1. TiSn2NbSe8 in P3m1: rVV10 average DOS within approximately ±0.4 eV of the Fermi level 0.388 states/eV per atom
2. Zr5VC6 in C2/m: r2SCAN meta-GGA density 6.468 g/cc, mean nearest-neighbour (NN) spacing 2.269 Å, unit-cell edge length a 5.668 Å, c-axis lattice parameter 5.668 Å, β (conventional cell) 109.5 degrees, average Zr-site bond length (6 nearest neighbors) 2.330 Å
3. C12H11Cl3CoN6 in P-1, at 2 GPa: r²SCAN+D3(BJ) wavenumber of the lowest-lying optical phonon at the Brillouin zone centre (negative if imaginary) 18.86 cm-1
4. Np in P4/nmm, +3.6% biaxial strain in the (001) plane: r2SCAN meta-GGA unit-cell edge length a 4.735 Å, c-axis lattice parameter 3.341 Å, density 21.02 g/cc, mean nearest-neighbour (NN) spacing 2.575 Å, shortest Np–neighbor distance in the first coordination shell 2.575 Å, distance from Np to its farthest first-shell neighbor 2.575 Å [measured: unstrained Np (β (Ad), P4/nmm): a = 4.9, c = 3.39 Å (form stable at 278-540 C); unstrained Np (β, tetragonal, P4/nmm): density 19.36 g/cm³ (phase stable 553-850 K)]
5. KHg2F5 in Immm: r2SCAN meta-GGA atomic volume 15 Å3/atom
6. PbHgSSe in P3m1: DFT (PBEsol) directional harmonic mean hole mass ⟨1/m_h*⟩⁻¹ 0.514 mₑ
7. Ga4Al3As7 in C2, C2 order with 48% unlike pairs: SevenNet-0+D3(BJ) (machine-learned potential) heat of formation -0.4 eV per atom
8. W3MoCu2Co10 in P4/mmm, at 5 GPa: MACE-MPA-0 (machine-learned potential) atomic volume 12 Å3/atom
9. Ni3Ag3Ga2 in Pmmm: MACE-MPA-0 (machine-learned potential) atomic volume 14 Å3/atom
10. pyrochlore bismuth iridate, +0.8% uniaxial strain along [111]: PET-MAD-S 1.6 (machine-learned potential) atomic volume 13 Å3/atom
11. Mg2La3Sn in Cmmm, +2.4% uniaxial strain along [010]: BEEF-vdW average DOS within approximately ±0.2 eV of the Fermi level 0.992 states/eV per atom, strain-induced change in total energy 1.191 meV/atom, uniaxial stress σ (positive in tension) 0.589 GPa
12. CeP5 in P21/m: PBEsol+D4 total magnetic moment per atom 0.0 μB per atom
13. AuIn2 in I4/mcm: HSE12s atomic volume 22 Å3/atom [measured: AuIn2 (Fm-3m): volume 22.91 Å³/atom (diffraction)]
14. CO2 in Pbcn: DFT-LDA atomic volume 12 Å3/atom [measured: CO2 (Pa-3): volume 14.82 Å³/atom (150 K, diffraction)]
15. Ir3GaC in Pm-3m: HSEsol+SOC atomic volume 13 Å3/atom
16. Fe2BiO in I41/amd: DFT (PBEsol) unit-cell edge length a 4.703 Å, c-axis lattice parameter 11.54 Å, density 8.762 g/cc, mean nearest-neighbour (NN) spacing 2.145 Å
17. Eu2GeN2O2 in P-3m1: PBEsol+SOC average DOS within approximately ±0.2 eV of the Fermi level 1.537 states/eV per atom, largest atomic spin magnetic moment 5.981 Bohr magnetons, maximum absolute local orbital moment 1.087 Bohr magnetons
18. Sr2Sc2O5 in P4/mmm: DFT (PBEsol) C33 164.4 GPa, C44 45.12 GPa, Voigt-Reuss-Hill Poisson ratio ν_VRH 0.383
19. HfZrCu2Ga2 in P-3m1: r²SCAN+rVV10 (remark: doubtful: the cells may differ in a second way, such as a distortion that only some of them made, so their differences needn't come from the stated change) configurational energy relative to the ordered P-6m2 structure containing 50% unlike pairs -3.767 meV/atom
20. Ca2PbBiO6 in R3: MACE-MPA-0 (machine-learned potential) heat of formation -2.0 eV per atom
21. Fr2KAlCl6 in Fm-3m: PET-MAD-S 1.6 (machine-learned potential) atomic volume 30 Å3/atom
22. CsRbMgCrH6 in P3m1, spins alternating (10-11) planes: r2SCAN meta-GGA total magnetic moment per atom 0.0 μB per atom
23. Cr3AgSe8 in C2/m: r2SCAN meta-GGA average DOS within approximately ±0.4 eV of the Fermi level 0.371 states/eV per atom, spin polarization around the Fermi energy 46.01 %, largest atomic spin magnetic moment 3.050 Bohr magnetons
24. LiSb3O4F2 in Amm2: r2SCAN meta-GGA (remark: doubtful: two programs disagree under PBEsol) atomic volume 16 Å3/atom
25. VCo2Pb in I4/mmm, on the lattice of VCo2Ge: DFT (PBEsol) calculated bandgap energy 0.0 eV
26. Ir3Pt4Cu in P4/mmm: DFT (PBEsol) heat of formation 0.1 eV per atom
27. Mn3Pb in Pm-3m: r2SCAN meta-GGA (remark: not the ground state) average DOS within approximately ±0.2 eV of the Fermi level 1.149 states/eV per atom, Fermi velocity averaged over the Fermi surface 3.128 10⁵ m/s, spin polarization around the Fermi energy -70.11 %, C12 51.34 GPa, C44 32.31 GPa, largest atomic spin magnetic moment 3.943 Bohr magnetons
28. GdHfN2 in R-3m: PBEsol+SOC calculated bandgap energy 0.0 eV
29. Li2InGaSe2Te2 in Aem2: HSE06 hybrid DFT density 4.488 g/cc, mean nearest-neighbour (NN) spacing 2.554 Å, unit-cell edge length a 8.769 Å, lattice parameter b 8.751 Å, c-axis lattice parameter 11.79 Å
30. Zr6Ge2N in P-31m: HSE06 hybrid DFT calculated bandgap energy 0.0 eV
31. ZrTeFI in R3m: rVV10 wavenumber of the lowest-lying optical phonon at the Brillouin zone centre (negative if imaginary) 73.78 cm-1
32. Cd6TeSe5 in P1: HSE06 hybrid DFT (remark: doubtful) calculated bandgap energy 0.8 eV